1. δ-WN (space group P-6m2), +3% biaxial strain in the (0001) plane: DFT (PBE) V/N 10.7 Å³ per atom; vs lab value: unstrained WN (P-6m2): volume 10.23 Å³/atom (diffraction)
2. IrCoAl2 (space group Fm-3m, No. 225), +2% uniaxial strain along [111]: MACE-MPA-0 (machine-learned potential) V/N 13.0 Å³ per atom
3. GaSb (space group P63/mmc, No. 194): DFT-LDA V/N 22.6 Å³ per atom
4. cubic perovskite KCaCl3: LAK V/N 30.6 Å³ per atom
5. 39R-SiC, +0.75% uniaxial strain along [0001]: CHGNet 0.3.0 (machine-learned potential) V/N 10.5 Å³ per atom; vs lab value: unstrained SiC (P3m1): volume 10.35 Å³/atom (diffraction)
6. Mg (space group C2/m, No. 12): EAM (force field) V/N 22.7 Å³ per atom; vs lab value: Mg (P63/mmc): volume 23.79 Å³/atom (diffraction)
7. NiCu9 (space group P-6m2, No. 187): MACE-MPA-0 (machine-learned potential) V/N 11.9 Å³ per atom
8. TiC (space group P63mc): GFN1-xTB (tight binding) V/N 10.6 Å³ per atom; vs lab value: TiC (Fm-3m): volume 10.13 Å³/atom (diffraction)
9. ordered LiTa0.5Nb0.5O3 (space group R-3, No. 148): WC V/N 10.7 Å³ per atom
10. NdO (space group Fm-3m, No. 225): rSCAN V/N 15.7 Å³ per atom
11. tetragonal BaNi2As2, +0.75% biaxial strain in the (001) plane: DFT (PBEsol) V/N 19.5 Å³ per atom
12. AuLiTe4 (space group P2/c, No. 13): PBE+D3 V/N 28.2 Å³ per atom